Calculated properties

orthorhombic lithium beryllium silicate (Li₂BeSiO₄) (C222₁), -1% (001) biaxial strain by GGA-PBEsol => a-axis lattice constant 6.791 Å, b lattice parameter 6.852 Å, lattice constant c 6.167 Å, D_calc 2.662 g/cm³, average nearest-neighbour interatomic distance 1.707 Å, min. Si–1NN distance 1.634 Å; vs expt.: unstrained Li2BeSiO4 (liberite, Pc): density = 2.69 g/cm³ (from X-ray cell)
HCrO2 (Pm) by GGA-PBEsol => a-axis lattice constant 4.730 Å, b lattice parameter 2.979 Å, lattice constant c 5.002 Å, D_calc 4.255 g/cm³, average nearest-neighbour interatomic distance 1.390 Å, β (conventional cell) 109.7 degrees; vs expt.: HCrO2 (bracewellite, Pnma): density = 4.47 g/cm³ (single crystal)
wurtzite SiGe (P63mc), -2.4% biaxial strain in the (11-20) plane by GGA-PBEsol => a-axis lattice constant 3.856 Å, lattice constant c 6.307 Å, D_calc 4.043 g/cm³, average nearest-neighbour interatomic distance 2.366 Å, min. Ge–1NN distance 2.366 Å, maximum distance from Ge to its first-shell neighbors 2.385 Å
Pt2Mo-type VNi2 (Immm), -1% biaxial strain in the (100) plane by r²SCAN => a-axis lattice constant 2.531 Å, b lattice parameter 3.498 Å, lattice constant c 7.467 Å, D_calc 8.458 g/cm³, average nearest-neighbour interatomic distance 2.478 Å, min. V–1NN distance 2.478 Å; vs expt.: VNi2 (Immm): a = 2.559, b = 3.549, c = 7.641 Å (diffraction, on the paper's own axes)
cubic In₄AsN₃ (P4̄3m) by GGA-PBEsol => a-axis lattice constant 5.262 Å, D_calc 6.569 g/cm³, average nearest-neighbour interatomic distance 2.251 Å
monoclinic PbCdS₂ (Cm) by GGA-PBEsol => a-axis lattice constant 12.87 Å, b lattice parameter 4.209 Å, lattice constant c 16.93 Å, D_calc 5.683 g/cm³, average nearest-neighbour interatomic distance 2.581 Å, β (conventional cell) 101.8 degrees
Zr3Si3N8 (R3), -0.5% uniaxial strain along [0001] by GGA-PBE => a-axis lattice constant 9.312 Å, lattice constant c 6.712 Å, D_calc 4.644 g/cm³, average nearest-neighbour interatomic distance 1.813 Å, min. Si–1NN distance 1.713 Å, maximum distance from Si to its first-shell neighbors 1.835 Å
monoclinic TiTaGeSi₃ (C2), -3.6% (100) biaxial strain by GGA-PBE => a-axis lattice constant 4.880 Å, b lattice parameter 8.129 Å, lattice constant c 4.794 Å, D_calc 7.593 g/cm³, average nearest-neighbour interatomic distance 2.515 Å, min. Si–1NN distance 2.479 Å
orthorhombic MnFeNi₆ (Cmmm), +3% (001) biaxial strain by GGA-PBEsol => a-axis lattice constant 7.209 Å, b lattice parameter 14.42 Å, lattice constant c 3.381 Å, D_calc 8.748 g/cm³, average nearest-neighbour interatomic distance 2.457 Å, min. Mn–1NN distance 2.468 Å
Ni2PAsS2 (P21) by GGA-PBE => a-axis lattice constant 5.629 Å, b lattice parameter 5.632 Å, lattice constant c 5.636 Å, D_calc 5.342 g/cm³, average nearest-neighbour interatomic distance 2.262 Å, β (conventional cell) 90.20 degrees
tetragonal Cs₂InBiBrCl₅ (I4mm), [001] axis strained uniaxially by -2.25% by GGA-PBE => a-axis lattice constant 8.136 Å, lattice constant c 11.56 Å, D_calc 3.675 g/cm³, average nearest-neighbour interatomic distance 2.982 Å, min. Bi–1NN distance 2.723 Å, maximum distance from Bi to its first-shell neighbors 2.863 Å
cooperite (platinum(II) sulfide) by r²SCAN => a-axis lattice constant 3.495 Å, lattice constant c 6.111 Å, D_calc 10.10 g/cm³, average nearest-neighbour interatomic distance 2.321 Å; vs expt.: a = 3.47, c = 6.11 Å (cooperite, tetragonal), density = 10.25 g/cm³